Computed values

Compound, Space group, Case, lab value, Theory, Result
ZrTeSe, P1, P1 order with 58% unlike pairs, -, DFT (PBEsol), mean atomic volume 23 Å3/atom
bcc Sn, "Im3̄m, No. 229", pressurized to 1.5 GPa, "Sn (I41/amd) at ambient pressure: volume = 27.06 Å³/atom (298 K, diffraction)", MACE-MPA-0 (machine-learned potential), mean atomic volume 27 Å3/atom
hexagonal CCrNbZr, "P6̄m2, No. 187", -, -, PET-OMat-S (machine-learned potential), mean atomic volume 15 Å3/atom
Ba3Sn5, Cmcm, +2% biaxial strain in the (001) plane, unstrained Ba3Sn5 (Cmcm): volume = 34.51 Å³/atom (diffraction), SG4, mean atomic volume 34 Å3/atom
rhombohedral Al₂Co₄FeW, "R3̄m, No. 166", -, -, DFT (r2SCAN), computed VBM–CBM gap 0.0 eV
ZrPtPb, F-43m, -, -, AM05, computed VBM–CBM gap 0.9 eV
Ir6CdAl5, Cmmm, -, -, DFT (r2SCAN), computed VBM–CBM gap 0.0 eV
BeHg3S4, P-43m, -, -, PET-OMat-S (machine-learned potential), mean atomic volume 23 Å3/atom
tetragonal ErIrSi₃, "I4mm, No. 107", uniaxial strain ∥ [001]: +1.6%, -, DFT (r2SCAN), "near-Fermi-level density of states (DOS, window half-width ≈ 0.2 eV) 1.099 states/eV per atom; spin polarisation near the Fermi level -79.69 %; highest spin magnetic moment among all atomic sites 2.562 Bohr magnetons; energy difference ΔE with respect to the unstrained lattice 2.427 meV per atom; σ (uniaxial, tension positive) 2.906 GPa"
α-MnMoO4-type CrVO4, C2/m, at 4.5 GPa, -, PBE0, magnetization M 0.5 μ_B/atom
Cd2Al2SiGeO8F2, C2, -1.6% uniaxial strain along [010], -, DFT (PBEsol), computed lowest direct bandgap 2.699 eV
hexagonal Ni₃Ta₄, "P6/mmm, No. 191", -, -, MACE-MPA-0 (machine-learned potential), lowest optical phonon frequency at Γ (imaginary shown as negative) 72.13 cm⁻¹